## TaNbCo₃Cu intermetallic in R3m, +1.5% (0001) biaxial strain
HSE06 results
volume: 12.9 Å³/atom

## SrSnO₃ (strontium stannate) in C2/m
r2SCAN+D3(BJ) results
mean electronic relative permittivity: 3.576
long-wavelength refractive index (mean over directions): 1.891

## Hg3SSeTe in Cm
LDA results
lowest optical phonon at the zone centre (negative if imaginary): 20.61 cm⁻¹

## In₂NP in P3m1, +1.5% (0001) biaxial strain
LDA results
volume: 20.1 Å³/atom

## MgLaNS in R3m
PBEsol results
remark: without LO-TO splitting
highest zone-center phonon: 408 cm-1

## calcium zirconium nitride CaZrN₂ in R3̄m, +1% (0001) biaxial strain, out-of-plane dimension fixed
AM05 results
energy relative to the unstrained cell: 3.488 meV/atom
mean in-plane stress, positive in tension: 4.420 GPa

## Cs₆OPo₂ in P3̄m1
rev-vdW-DF2 results
remark: doubtful
hole mass (harmonic mean over directions): 1.052 m_e

## palladium boride Pd₃B in P6₃22
r²SCAN results
resistivity from phonons at 300 K (in the basal plane): 12.21 μΩ cm
resistivity from phonons at 300 K (along c): 9.400 μΩ cm
electron-phonon coupling constant λ: 0.280
electrons' mean free path at 300 K: 11.32 nm
measured: Pd3B (Pnma): resistivity 10 μΩ cm (293 K)

## Tl₂MnCl₅Br in I4mm
r²SCAN results
remark: without LO-TO splitting
highest zone-center phonon: 343 cm-1

## MgCu2GeTe2Se2 in Fmm2
N12 results
volume: 25.1 Å³/atom

## ZnTiN2 in I-42d, +3.38% shear strain between [001] and [100]
PBEsol results
energy relative to the unstrained cell: 3.387 meV/atom
shear stress: 2.726 GPa

## AlB₂N₂P in I4̄m2, uniaxially strained by +3% along [110]
PBEsol results
lowest optical phonon at the zone centre (negative if imaginary): 270.9 cm⁻¹
mean lattice thermal conductivity at 300 K: 39.24 W/(m K)
lattice thermal conductivity across the c axis at 300 K: 44.83 W/(m K)
mean lattice thermal conductivity at 300 K with a single isotope of each element: 40.12 W/(m K)

## titanium tantalum germanide Ti₂TaGe₆ in C222
r²SCAN results
formation energy: -0.34 eV/atom

## Hf₃C₂F in P3̄m1
SevenNet-0 (machine-learned potential) results
formation energy: -1.39 eV/atom

## Cu₂SiS₂Te in Imm2, at 12 gigapascals
r²SCAN results
remark: without LO-TO splitting
highest zone-center phonon: 590 cm-1

## PbV2O6 in C2/m
HSE06 results
computed band gap: 3.44 eV
measured: PbV2O6 (Pnma): band gap 2.6 eV

## KGeAs in P6₃mc
TASK results
electron effective mass: 0.13 m_e

## InGaNSb in Pmn21
AM05 results
density of states within about 0.2 eV of the Fermi level: 0.269 states/eV per atom

## K₃Na₆AsP₂ in Immm
MVS results
hole mass (harmonic mean over directions): 0.478 m_e

## cesium niobium sulfide CsNbS₂ in P6̄m2
rSCAN results
computed band gap: 0.24 eV

## In6GaPAs6 in R3m
PBEsol results
volume: 27.0 Å³/atom

## SrAgCuSi2 in I-4m2
r²SCAN results
lattice constant a: 4.295 Å
lattice constant c: 10.18 Å
density: 5.577 g/cm³
mean distance to the nearest neighbour: 2.620 Å

## SrPd₂SiSb in I4mm
PBEsol results
bulk modulus: 91 GPa

## MgPd₂Cu intermetallic in P4/mmm
PET-OMAD-S (machine-learned potential) results
remark: doubtful: it relaxed to a cell whose proportions differ from the given one's by over 8%
elastic constant C44: 85.80 GPa
Poisson's ratio (Hill average): 0.343
longitudinal speed of sound in a polycrystal: 4.671 km/s
transverse speed of sound in a polycrystal: 2.285 km/s
elastic Debye temperature: 316.6 K

## PtPd6Au in Fm-3m
PBEsol results
lowest optical phonon at the zone centre (negative if imaginary): 88.32 cm⁻¹
electron-phonon coupling constant λ: 0.294
electrons' mean free path at 300 K: 7.857 nm

## LaZrPO₆ in P312
PBEsol results
volume: 12.6 Å³/atom

## Ga₂SiS in I4̄2d
GAM results
formation energy: -0.23 eV/atom

## ordered RbCd₀.₅Zn₀.₅F₃ in Fm3̄m
PBEsol results
bulk modulus: 71 GPa

## potassium copper silver carbide K₃CuAg₂C₆ in C2/m
PBEsol results
remark: doubtful: it relaxed to a cell whose proportions differ from the given one's by over 8%
longitudinal speed of sound in a polycrystal: 4.444 km/s
transverse speed of sound in a polycrystal: 2.430 km/s
elastic Debye temperature: 283.9 K

## ZrNbMoPd intermetallic in F4̄3m
PBEsol results
resistivity at 300 K: 26.7 μΩ cm

## epsilon-indium monoselenide in P6̄m2
PET-OMAD-S+D3(BJ) (machine-learned potential) results
mean lattice thermal conductivity at 300 K: 5.664 W/(m K)
lattice thermal conductivity across the c axis at 300 K: 7.697 W/(m K)
lattice thermal conductivity along the c axis at 300 K: 1.597 W/(m K)
mean lattice thermal conductivity at 300 K with a single isotope of each element: 5.762 W/(m K)
measured: InSe (R3m): thermal conductivity 0.76 W/(m K) (along c, 295 K, time-domain thermoreflectance); InSe (γ, R3m): thermal conductivity 10.42 W/(m K) (in the basal plane), thermal conductivity 0.76 W/(m K) (along c)

## BaSnSeO₆ in P312
PBEsol+D3(BJ) results
remark: doubtful
hole mass (harmonic mean over directions): 2.928 m_e